DFT results

With hybrid DFT (HSE06), we obtain for rhombohedral MnIrBr₆ (No. 148) (remark: doubtful) a volume per atom of 26.6 Å³/atom.
Calculations on tetragonal MnRuNiGa (No. 119) with PET-OMat-S (machine-learned potential) yield a volume per atom of 13.0 Å³/atom.
Calculations on monoclinic ordered MgTe₀.₇₅S₀.₂₅ (No. 8) with hybrid DFT (HSE06) yield a volume per atom of 30.6 Å³/atom.
With rVV10, we obtain for cinnabar (mercury sulfide) a volume per atom of 25.1 Å³/atom. Experiment gives it a volume of 23.55 Å³/atom (diffraction).
With MACE-MPA-0 (machine-learned potential), we obtain for orthorhombic In₄Al₂N₃P₃ (No. 21) a volume per atom of 18.3 Å³/atom.
With DFT-PBEsol, we obtain for orthorhombic Al₂BAs₃ (No. 44) (-0.5% biaxial strain in the (100) plane) a volume per atom of 19.3 Å³/atom.
With r2SCAN+rVV10, we obtain for cubic Ca₃AlO (No. 221) a volume per atom of 22.4 Å³/atom.
With BEEF-vdW, we obtain for Cu2MgSiO4 (C2/m) a volume per atom of 10.6 Å³/atom.
Calculations on orthorhombic zirconium germanate (No. 65) (-0.8% biaxial strain in the (010) plane) with hybrid DFT (HSE06) yield a volume per atom of 10.9 Å³/atom. Experimentally, unstrained ZrGeO4 (I41/a) has a volume of 10.41 Å³/atom (diffraction).
With DFT-PBEsol, we obtain for B2PSb (Pmc21) a volume per atom of 14.4 Å³/atom.
With DFT (r2SCAN), we obtain for orthorhombic ordered Cd₀.₇₅Zn₀.₂₅S (No. 25) a volume per atom of 23.8 Å³/atom.
With hybrid DFT (HSE06), we obtain for orthorhombic CsCdCuSe₂ (No. 67) a volume per atom of 30.9 Å³/atom.